Simulation summary

compound	symmetry	case	functional	remark	result	observed
Ba2IrNiO6	Fm-3m	-	optB86b-vdW	-	net moment 0.50 μB per atom	-
N3Ta2V	Ima2	-	r²SCAN	-	energy of formation -1.26 eV per atom	-
BAl6P6As	R3m	-	GGA-PBEsol	without LO-TO splitting	top optical phonon 704 cm⁻¹	-
GaHfMoZr	P4mm	-	GGA-PBEsol	-	energy of formation -0.36 eV per atom	-
Sc2AuIn	P4/mmm	at 0.5 GPa	HISS	-	density of states within about 0.2 eV of the Fermi level 0.356 states/eV per atom	-
NPSc2	P4/mmm	P = 4.5 GPa	MS-PBEl	-	volume 15.1 Å³ per atom	-
MnRh2Ga	Fm-3m	-1.5% uniaxial strain along [001]	HSEsol	-	calculated band gap 0.00 eV	-
Ca2Ni2Zn	Immm	-0.8% (100) biaxial strain	HSE	without LO-TO splitting	top optical phonon 211 cm⁻¹	-
GaSi2Y2	Immm	-	HSE	-	bulk modulus 87 GPa	-
ordered CaSe0.5Te0.5	R3m	-	GGA-PBEsol	-	calculated band gap 2.53 eV	-
1T-titanium(IV) sulfide	-	-	LDA (VWN)	-	density of states within about 0.4 eV of the Fermi level 0.265 states/eV per atom	-
Mg2SnGeO6	C2/m	-	GGA-PBEsol	-	static permittivity 19.4	-
zirconium ditelluride (ZrTe2)	R-3m	under uniaxial strain of +2.4% in the [11-20] direction, other dimensions fixed	r²SCAN+D3(BJ)	-	density of states within about 0.2 eV of the Fermi level 0.179 states/eV per atom; mean Fermi velocity 3.926 10⁵ m/s; energy relative to the unstrained cell 4.163 meV/atom; uniaxial stress, positive in tension 1.697 GPa	-
ordered MgTe0.75S0.25	P-43m	-	PET-MAD-S 1.6 (machine-learned potential)	-	volume 30.6 Å³ per atom	-
Al2HfMn3	P4/mmm	-	HSE	-	lowest optical phonon at the zone centre (negative if imaginary) 110.9 cm⁻¹	-
Ba3CdO4	Cmmm	-	MACE-MPA-0 (machine-learned potential)	-	volume 20.2 Å³ per atom	-
Al2Ni3Si	P4/mmm	-	r²SCAN	-	lowest optical phonon at the zone centre (negative if imaginary) 129.6 cm⁻¹	-
NNaSeSr2	P4/mmm	-	GGA-PBEsol	-	bulk modulus 47 GPa	-
ordered Sn0.75Ge0.25S2	C2	-	r²SCAN	-	hole mass (harmonic mean over directions) 0.736 m_e; highest zone-centre vibration of the computed cell 399.1 cm⁻¹; energy of mixing from GeS2 and SnS2 in the I-42d structure -0.592 meV/atom	-
P2TaV	Pmc2_1	-	PET-MAD-S 1.6 (machine-learned potential)	-	volume 14.7 Å³ per atom	-
Zr2Ti3VC6	P4/mmm	-	r²SCAN	-	energy of formation -0.87 eV per atom	-
Y2Ge2O7	C2/m	+2% biaxial strain in the (001) plane	GGA-PBEsol	-	volume 14.2 Å³ per atom	unstrained Y2Ge2O7 (P41212): volume = 13.02 Å³/atom (diffraction)
InMg2N	P6_3/mmc	-	WC	-	density of states within about 0.2 eV of the Fermi level 0.273 states/eV per atom	-
AlIrLiZr	F-43m	-	SevenNet-l3i5 (machine-learned potential)	-	lowest optical phonon at the zone centre (negative if imaginary) 91.65 cm⁻¹	-
germanium(IV) sulfide (GeS2)	I-42d	P = 2 GPa	HSE	-	calculated smallest direct gap 3.867 eV	-
HgMn4SeTe4	I-4	-	MACE-MPA-0 (machine-learned potential)	not the ground state	shear modulus (Hill average) 13.41 GPa; Young's modulus (Hill average) 36.25 GPa; elastic constant C11 56.23 GPa; elastic constant C12 30.93 GPa; elastic constant C13 35.18 GPa; elastic constant C33 51.21 GPa	-
Be2BiP3Si2	C2	-	N12	-	bulk modulus 90 GPa	-
alpha-tantalum hemicarbide	-	+2.4% [11-20]/[1-100] shear strain	HSE	-	density of states within about 0.2 eV of the Fermi level 0.205 states/eV per atom; energy relative to the unstrained cell 3.504 meV/atom; shear stress 3.724 GPa	-
Hf2S3Se3Zr	P3m1	using the ZrPt2S3Se3 cell parameters	r²SCAN+D3(BJ)	-	mean distance to the nearest neighbour 2.562 Å; mean distance from the Hf site to its 6 nearest neighbours 2.578 Å	-
8H-silicon carbide	-	under uniaxial strain of +3% in the [1-100] direction	r²SCAN	-	energy relative to the unstrained cell 13.90 meV/atom; uniaxial stress, positive in tension 14.22 GPa	-
InMnP	P4/nmm	on the lattice of MgMnP	DFT-LDA	-	spin polarisation near the Fermi level -40.80 %	-
Br5ClCs2Pb	I4mm	-	HISS+SOC	-	calculated band gap 1.63 eV	-